At the GGA-PBEsol level, tetragonal Mo$_{2}$Ta$_{2}$CN (I$\bar{4}$m2, no. 119) (remark: without LO-TO splitting) shows a top optical phonon of 685 cm-1.

At the PET-MAD-S 1.6 (machine-learned potential) level, rhombohedral NbSi$_{3}$C$_{4}$ (R3m, no. 160) shows an energy of formation of -0.16 eV/atom.

At the GGA-PBE level, tetragonal NiPtSi(1 0 0) surface (I$\bar{4}$m2, no. 119) (5.8 Å slab) (remark: doubtful: it includes the strain energy of another functional's geometry) shows a surface energy of 1.47 J/m2.

At the rev-vdW-DF2 level, a sheet of orthorhombic Mo$_{3}$WO$_{12}$ (Amm2, no. 38) (2L) (remark: doubtful) shows an electron affinity of 8.18 eV.

At the GGA-PBEsol level, a tungsten atom occupying a molybdenum lattice site in tetragonal MoGeSi (I4mm, no. 107) (1 of 9 replaced) shows a substitution energy of 0.54 eV.

At the GGA-PBE level, a sheet of WMo$_{2}$S$_{3}$Te$_{3}$ shows a mean in-plane Young's modulus of the sheet of 102.9 N/m.

At the GGA-PBEsol level, a neutral lithium interstitial defect in 2H-GaCuO$_{2}$ (P6$_{3}$/mmc, no. 194) (supercell of 32 atoms) shows a largest shift of a host atom of 0.273 Å.

According to r2SCAN meta-GGA, rhombohedral InB$_{3}$P$_{2}$Sb$_{2}$ (R3m, no. 160) has a calculated band gap of 0.22 eV.

According to r2SCAN meta-GGA, a neutral H interstitial in HfTiC2 (R-3m) (28-atom cell) has a density of states within about 0.4 eV of the Fermi level of 0.137 states/eV per atom.

According to GGA-PBE, Rb3KSe2Br12 (P-4m2) has a volume of 35.1 Å³/atom.

According to GGA-PBE, rock-salt TlI(1 1 0) surface (12.6 Å slab) has an ionization energy of 5.32 eV. Measurements on TlI (Cmcm) find an ionisation energy of 5.6 eV (p-type).

At the DFT-LDA level, orthorhombic NiYC$_{2}$(0 1 0) surface (Amm2, no. 38) (4.5 Å slab) shows a work function of 4.34 eV.

At the WC level, rhombohedral SnGe$_{4}$STe$_{4}$(11$\bar{2}$0) surface (R3m, no. 160) (4.2 Å slab) shows an ionization energy of 4.64 eV.

According to DFT-LDA, the (110) surface of HfSiO4 (I41/amd) (4.7 Å film) has an ionization energy of 8.03 eV.

According to HSE06@PBE, tetragonal ZrHfO$_{4}$ (I4$_{1}$/a, no. 88) has a calculated band gap of 6.28 eV.

According to r2SCAN meta-GGA, orthorhombic BaCl$_{2}$(0 1 0) surface (Pnma, no. 62) (9.4 Å slab) has a calculated smallest direct gap of 5.784 eV.

According to GGA-PBEsol, Zn substituting for Ga in GaAl2 (P-3m1) (1 in 9) (remark: doubtful) has a density of states within about 0.4 eV of the Fermi level of 0.338 states/eV per atom.

At the MACE-MPA-0 (machine-learned potential) level, cubic CdO(0 0 1) surface (Fm$\bar{3}$m, no. 225) (11.8 Å slab) shows a surface energy of 0.52 J/m2. Experiment gives CdO (Fm-3m) a mean surface energy of 0.5 J/m² (rough surface enthalpy from heat of dissolution of powder, heat of solution calorimetry).

According to PET-OMat-S (machine-learned potential), In5P3Sb2 (R3m) has a shear modulus (Hill average) of 22.49 GPa, a Young's modulus (Hill average) of 57.87 GPa, an elastic constant C11 of 76.93 GPa, an elastic constant C12 of 28.68 GPa, an elastic constant C13 of 26.93 GPa and an elastic constant C33 of 88.30 GPa.

At the GGA-PBE level, monoclinic NiPt$_{3}$Ti$_{4}$Si$_{8}$ (Pm, no. 6) shows a density of states within about 0.4 eV of the Fermi level of 0.585 states/eV per atom.

At the PET-OMat-S (machine-learned potential) level, a neutral Si vacancy (8-fold site) in C49 TiSi2 (Cmcm) (30-atom cell, Si-rich) shows a defect formation energy of 1.31 eV.

According to GGA-PBE, a tin atom occupying a germanium lattice site (6-fold site) in orthorhombic ZrGe$_{3}$Si$_{2}$N$_{8}$ (Imm2, no. 44) (1 of 6 replaced) has a lattice constant a of 5.878 Å, a lattice constant b of 5.996 Å, a lattice constant c of 8.384 Å, a mean distance from the doped site to its 6 nearest neighbours of 2.142 Å and a change in volume per atom of 2.609 %.

According to GGA-PBE, Co substituting for Si (site 8 of 8) in SnSi4 (R3m) (1 in 32) (remark: doubtful) has a net spin moment of the cell of 0.112 μB and a largest spin moment on one atom of 0.083 μB.

According to GGA-PBE, the (001) surface of TaNb2C3 (Immm) (14.3 Å film) has a density of states within about 0.2 eV of the Fermi level of 0.402 states/eV per atom.

At the PET-MAD-S 1.6 (machine-learned potential) level, cubic AlY$_{3}$N$_{4}$ (P$\bar{4}$3m, no. 215) shows an energy of formation of -1.55 eV/atom.

At the r2SCAN meta-GGA level, a neutral oxygen monovacancy (3-fold site) in tetragonal TiZr$_{2}$HfO$_{8}$ (I$\bar{4}$, no. 82) (24-atom cell, chemical potentials of the pure elements) (remark: doubtful: it includes the strain energy of another functional's geometry) shows a defect formation energy of 6.42 eV.

According to HSE06 hybrid DFT, monoclinic TiZrHf$_{2}$O$_{8}$ (Pm, no. 6) has a calculated widest gap near the Fermi level of 4.701 eV and a calculated gap between filled and empty levels of 4.701 eV.

According to vdW-DF, a sheet of alpha-GeS (1-layer slab) has an ionization energy of 5.11 eV. Experimentally, GeS (orthorhombic (GeS-type, Pnma)) has an ionisation energy of 5.7 eV (photoemission).

According to GGA-PBEsol, hexagonal MoNbN$_{2}$(11$\bar{2}$0) surface (P$\bar{6}$m2, no. 187) (8.8 Å slab) has a density of states within about 0.2 eV of the Fermi level of 0.380 states/eV per atom.

At the GGA-PBE level, N substituting for O (site 2 of 3) in GeSi3O8 (C2/m) (6.25% N) shows a calculated widest gap near the Fermi level of 2.630 eV and a calculated gap between filled and empty levels of 0.992 eV.

According to r2SCAN meta-GGA, Sn3SiO8 (P2/m) has an energy of formation of -2.02 eV/atom.

According to HSE06@PBE, the (11-20) surface of InAl2As3 (P3m1) (8.2 Å film) has an electron affinity of 3.75 eV.